We ran GGA-PBEsol on orthorhombic Ag₆ZnSn (space group Pmm2) (+2.4% biaxial strain in the (100) plane) and found that its V/N is 17 Å³ per atom.

We ran SevenNet-l3i5 (machine-learned potential) on monoclinic W₃NbGe₂Si₆ (space group C2/m) and found that its V/N is 14 Å³ per atom.

We ran PET-MAD-S 1.6 (machine-learned potential) on stannite-type Cu₂ZnGeSe₄ (at 6 GPa) and found that its V/N is 20 Å³ per atom. Experiment gives Cu2ZnGeSe4 (I-42m) at ambient pressure a volume of 21.73 Å³/atom (diffraction).

When trigonal HfTiVN₃ (space group P3m1) is calculated with PET-MAD-S 1.6 (machine-learned potential), the V/N is 10 Å³ per atom.

We ran LDA on hcp Ni (space group P63/mmc) and found that its V/N is 10 Å³ per atom. When Ni (Fm-3m) is measured, the volume is 10.94 Å³/atom (diffraction).

When L21 CrCo₂Al (+0.8% biaxial strain in the (001) plane) is calculated with GGA-PBEsol, the V/N is 11 Å³ per atom.

We ran PBE+D3(BJ) on VPtSSe3 (space group P3m1) (-0.8% biaxial strain in the (0001) plane) and found that its V/N is 19 Å³ per atom.

We ran AM05 on NbAs2 (space group C2/m) (started as C2/m) and found that its V/N is 18 Å³ per atom. Experiment gives it a volume of 18.01 Å³/atom (295 K, diffraction).

When rock-salt BaO is calculated with MACE-MPA-0 (machine-learned potential), the V/N is 22 Å³ per atom.

We ran SevenNet-0 (machine-learned potential) on PtBi2 (space group P31m) and found that its V/N is 27 Å³ per atom. When PtBi2 (Pa-3) is measured, the volume is 25.08 Å³/atom (diffraction).

We ran GGA-PBE on tetragonal K₂CdHgCl₆ (space group P4/mmm) (at 1.5 GPa) and found that its V/N is 28 Å³ per atom.

We ran GGA-PBEsol on cubic Ga₄SbAs₃ (space group P4̄3m) (-1.5% uniaxial strain along [110]) and found that its V/N is 24 Å³ per atom.

We ran optB88-vdW on tetragonal LaPd₂Sb₂ (space group P4/nmm) (-0.5% biaxial strain in the (100) plane) and found that its V/N is 24 Å³ per atom.

When hexagonal HgCdSe₂ (space group P6₃mc) is calculated with SevenNet-l3i5+D3(BJ) (machine-learned potential), the V/N is 29 Å³ per atom.

We ran PET-OMat-S (machine-learned potential) on tetragonal TiNbO₄ (space group P4̄m2) (at 2.5 GPa) and found that its V/N is 10 Å³ per atom.

When rhombohedral SrFe₂ZrO₆ (space group R32) is calculated with CHGNet 0.3.0 (machine-learned potential), the V/N is 12 Å³ per atom.

We ran LDA on hexagonal ZrC (space group P6₃mc) and found that its V/N is 14 Å³ per atom. In the lab, ZrC (Fm-3m) shows a volume of 12.98 Å³/atom (298 K, diffraction).

When rhombohedral NdV₁₆Ga₁₂ (space group R3m) is calculated with GGA-PBE, the V/N is 15 Å³ per atom.

When hexagonal close-packed Rh is calculated with PET-OMat-S (machine-learned potential), the V/N is 14 Å³ per atom. In experiments on Rh (Fm-3m), the volume is 13.75 Å³/atom (diffraction).

We ran r2SCAN+D3(BJ) on trigonal Sn₅S₃Se₇ (space group P3m1) (+1.5% biaxial strain in the (0001) plane) and found that its V/N is 26 Å³ per atom.

When MgCo6Ge6 (space group P6/mmm) (-1% biaxial strain in the (10-10) plane) is calculated with SevenNet-0 (machine-learned potential), the V/N is 13 Å³ per atom. In the lab, unstrained MgCo6Ge6 (P6/mmm) shows a volume of 13.27 Å³/atom (diffraction).

We ran GGA-PBEsol on orthorhombic In₂AlP₂Sb (space group Imm2) (-1% uniaxial strain along [001]) and found that its V/N is 26 Å³ per atom.

When Mo2Ir2NiSi4 (space group P3m1) is calculated with GGA-PBEsol, the V/N is 15 Å³ per atom.

When monoclinic TaNbTe₅ (space group Pm) (at 2 GPa) is calculated with PET-OMAD-S (machine-learned potential), the V/N is 33 Å³ per atom.

We ran PET-OMAD-S+D3(BJ) (machine-learned potential) on monoclinic ScIn₄Al₃N₈ (space group Pm) and found that its V/N is 13 Å³ per atom.

When RuNiGe4 (space group R-3m) is calculated with GGA-PBEsol, the V/N is 16 Å³ per atom.

We ran GGA-PBEsol on monoclinic HfTi₂NiSi₄ (space group Pm) (+0.75% biaxial strain in the (100) plane) and found that its V/N is 15 Å³ per atom.

When orthorhombic SnSiO₄ (space group F222) (-3% biaxial strain in the (001) plane) is calculated with MACE-MPA-0 (machine-learned potential), the V/N is 17 Å³ per atom.

When trigonal Ba₃SrTa₂O₉ (space group P3̄m1) (-1.6% biaxial strain in the (11-20) plane) is calculated with GGA-PBEsol, the V/N is 15 Å³ per atom. In experiments on unstrained Ba3SrTa2O9 (P63/mmc), the volume is 16.34 Å³/atom (diffraction).

When fcc Ir (space group Fm3̄m) is calculated with GGA-PBEsol, the V/N is 14 Å³ per atom. Experiment gives it a volume of 14.15 Å³/atom (diffraction).

When cubic ZrNbF₆ (space group Fm3̄m) is calculated with LDA, the V/N is 17 Å³ per atom.

We ran PET-OMAD-S+D3(BJ) (machine-learned potential) on HfZr3O8 (space group Amm2) (+0.75% biaxial strain in the (001) plane) and found that its V/N is 11 Å³ per atom.